Calculations on CsMgAlF₆ (No. 74) with G0W0 with the Bethe-Salpeter equation (from r²SCAN) (remark: estimated for the indirect exciton, with the direct one at 10.79 eV) yield a computed optical gap by G0W0 and the Bethe-Salpeter equation of 10.61 eV.
Calculations on GaAlS₃ (No. 62) with G0W0 with the Bethe-Salpeter equation (from r²SCAN) yield a computed optical gap by G0W0 and the Bethe-Salpeter equation of 4.17 eV, an energy of the lowest direct exciton by G0W0 and the Bethe-Salpeter equation of 4.19 eV and a computed binding energy of the exciton that the optical gap counts of 0.29 eV.
Calculations on Si₂O₃F₂ (No. 150) with G0W0 with the Bethe-Salpeter equation (from r²SCAN) (remark: estimated for the indirect exciton, with the direct one at 9.32 eV) yield a computed optical gap by G0W0 and the Bethe-Salpeter equation of 9.09 eV.
With G0W0 with the Bethe-Salpeter equation (from r²SCAN), we obtain for aluminium orthovanadate (AlVO₄) (No. 152) a computed optical gap by G0W0 and the Bethe-Salpeter equation of 3.84 eV, an energy of the lowest direct exciton by G0W0 and the Bethe-Salpeter equation of 3.84 eV and a computed binding energy of the exciton that the optical gap counts of 2.65 eV.
Calculations on Mg₃Si₄(BF₄)₆F₁₆ (No. 147) with G0W0 with the Bethe-Salpeter equation (from r²SCAN) yield a computed optical gap by G0W0 and the Bethe-Salpeter equation of 11.36 eV, an energy of the lowest direct exciton by G0W0 and the Bethe-Salpeter equation of 11.39 eV and a computed binding energy of the exciton that the optical gap counts of 2.58 eV.
With G0W0 with the Bethe-Salpeter equation (from r²SCAN), we obtain for La2NI3 (P-1) a computed optical gap by G0W0 and the Bethe-Salpeter equation of 3.97 eV, an energy of the lowest direct exciton by G0W0 and the Bethe-Salpeter equation of 3.99 eV and a computed binding energy of the exciton that the optical gap counts of 0.49 eV.
Calculations on C₂₈H₂O₁₀N₂₈S₄ (No. 12) with G0W0 with the Bethe-Salpeter equation (from r²SCAN) yield a computed optical gap by G0W0 and the Bethe-Salpeter equation of 3.59 eV, an energy of the lowest direct exciton by G0W0 and the Bethe-Salpeter equation of 3.60 eV, a computed binding energy of the exciton that the optical gap counts of 1.04 eV and a binding energy of the lowest singlet exciton on G0W0's levels of 1.04 eV.
With G0W0 with the Bethe-Salpeter equation (from r²SCAN), we obtain for potassium vanadium trioxide (KVO₃) (No. 57) a computed optical gap by G0W0 and the Bethe-Salpeter equation of 3.50 eV, an energy of the lowest direct exciton by G0W0 and the Bethe-Salpeter equation of 3.50 eV and a computed binding energy of the exciton that the optical gap counts of 1.99 eV. In experiments on KVO3 (Pbcm), the band gap is 3.1 eV (powder, 295 K, diffuse reflectance).
Calculations on Li₄OCl₂ (No. 139) with G0W0 with the Bethe-Salpeter equation (from r²SCAN) (remark: estimated for the indirect exciton, with the direct one at 7.70 eV) yield a computed optical gap by G0W0 and the Bethe-Salpeter equation of 7.25 eV.
Calculations on Zn₂NI (No. 62) with G0W0 with the Wannier-Mott model (from r²SCAN) (remark: with the binding by the Wannier-Mott model) yield a computed optical gap by G0W0 and the Bethe-Salpeter equation of 3.31 eV and an energy of the lowest direct exciton by G0W0 and the Bethe-Salpeter equation of 3.36 eV.
Calculations on barium zirconium selenide (BaZrSe₃) (No. 62) with G0W0 with the Wannier-Mott model (from r²SCAN) (remark: with the binding by the Wannier-Mott model) yield a computed optical gap by G0W0 and the Bethe-Salpeter equation of 1.61 eV and an energy of the lowest direct exciton by G0W0 and the Bethe-Salpeter equation of 1.61 eV.
Calculations on BeB₂O₄ (No. 33) with G0W0 with the Bethe-Salpeter equation (from r²SCAN) (remark: estimated for the indirect exciton, with the direct one at 10.73 eV) yield a computed optical gap by G0W0 and the Bethe-Salpeter equation of 10.63 eV.
Calculations on SrCaSi2F12 (P-42m) with G0W0 with the Bethe-Salpeter equation (from r²SCAN) yield a computed optical gap by G0W0 and the Bethe-Salpeter equation of 11.24 eV, an energy of the lowest direct exciton by G0W0 and the Bethe-Salpeter equation of 11.24 eV and a computed binding energy of the exciton that the optical gap counts of 1.33 eV.
Calculations on LaIrO3 (Pnma) with G0W0 with the Bethe-Salpeter equation (from r²SCAN) yield a computed optical gap by G0W0 and the Bethe-Salpeter equation of 1.80 eV, an energy of the lowest direct exciton by G0W0 and the Bethe-Salpeter equation of 1.80 eV and a computed binding energy of the exciton that the optical gap counts of 0.21 eV.
Calculations on Be₂AlPN₄ (No. 62) with G0W0 with the Bethe-Salpeter equation (from r²SCAN) (remark: estimated for the indirect exciton, with the direct one at 7.14 eV) yield a computed optical gap by G0W0 and the Bethe-Salpeter equation of 7.04 eV.
Calculations on MgInGaSe₄ (No. 82) with G0W0 with the Wannier-Mott model (from r²SCAN) (remark: with the binding by the Wannier-Mott model) yield a computed optical gap by G0W0 and the Bethe-Salpeter equation of 2.93 eV and an energy of the lowest direct exciton by G0W0 and the Bethe-Salpeter equation of 2.93 eV.